Calculated properties

Compound, Symmetry, System, Method, Computed band gap [eV], lab value
ZnHgYLa, "F4̄3m, no. 216", -, HSE, 0.00, -
CH₂N₄, "P1, no. 1", external pressure of 2 GPa, HISS, 6.69, -
wurtzite InP, P63mc, -1.5% biaxial strain in the (10-10) plane, r²SCAN, 1.18, "InP (P63mc): band gap = 1.42 eV (nanostructure, 300 K, photoluminescence)"
PbZnAg₂Te₄, "I4̄2m, no. 121", -, HSE, 0.00, -